Crystal & Space group & Case & measured & Functional & Result \\
\hline
MnCuAlSn intermetallic & P4mm & +3.6% biaxial strain parallel to (001) & - & GGA-PBE & calculated band-gap energy 0.00 eV \\
YAlTaNbO$_{8}$ & P2 & in the YScTaNbO$_{8}$ lattice & - & r²SCAN & calculated lowest direct band-gap energy E$_{dir}$ 3.866 eV \\
Ni2CuAl3 & P4mm & +0.8% uniaxial strain along [001] & - & GGA-PBEsol & V/N 12.4 Å^3/atom \\
niobium oxide Nb$_{2}$O$_{5}$ & Pmm2 & +1% biaxial strain parallel to (010) & unstrained Nb2O5 (phase not stated): electron mass 3 m_e (density-of-states) & LDA & CBM effective mass 0.56 m0 \\
scotlandite (PbSO$_{3}$) & - & - & a = 4.542, b = 5.333, c = 6.413 Å (single crystal, X-ray diffraction, on the paper's own axes), density 6.4 g/cm³ (scotlandite, monoclinic, calculated from X-ray cell) & GGA-PBEsol & cell parameter a 4.481 Å; lattice constant b 5.324 Å; cell parameter along the c axis 6.314 Å; mass density 6.582 g/cc; nearest-neighbor distance averaged over all atoms 1.751 Å; angle β between the conventional lattice vectors a and c 105.8 ° \\
Au$_{4}$In$_{3}$Sn intermetallic & Pmm2 & - & - & GGA-PBE & cell parameter a 3.834 Å; lattice constant b 4.321 Å; cell parameter along the c axis 10.68 Å; mass density 11.74 g/cc; nearest-neighbor distance averaged over all atoms 2.835 Å; shortest Sn–neighbor distance in the first coordination shell 2.838 Å \\
Mg$_{3}$ZnCd$_{2}$S$_{3}$Se$_{3}$ & Cm & ε_[010] = -1.5%, uniaxial & - & GLLB-SC & calculated band-gap energy 3.16 eV \\
CaAgCoAs2 & I-4m2 & -0.5% biaxial strain in the (001) plane & - & GGA-PBE & V/N 19.1 Å^3/atom \\
antifluorite Li2Te & Fm-3m & - & - & GGA-PBEsol & lowest q = 0 optical phonon frequency ν$_{opt}$ (minus sign if imaginary) 260.9 cm-1; average electronic part of the relative permittivity 5.078; polarization-averaged long-wavelength refractive index 2.253; double refraction (n$_{e}$ − n$_{o}$) 0.000 \\
Zn$_{3}$GeO$_{4}$ & R3m & - & - & GGA-PBE & calculated band-gap energy 0.18 eV \\
ordered InAs$_{0.5}$P$_{0.5}$ & P3m1 & +2% biaxial strain parallel to (0001) & - & GFN1-xTB (tight binding) & V/N 28.0 Å^3/atom \\
Sn$_{2}$TiN$_{2}$O & I4/mmm & - & - & GGA-PBEsol & ΔH$_{f}$ -0.76 eV per atom \\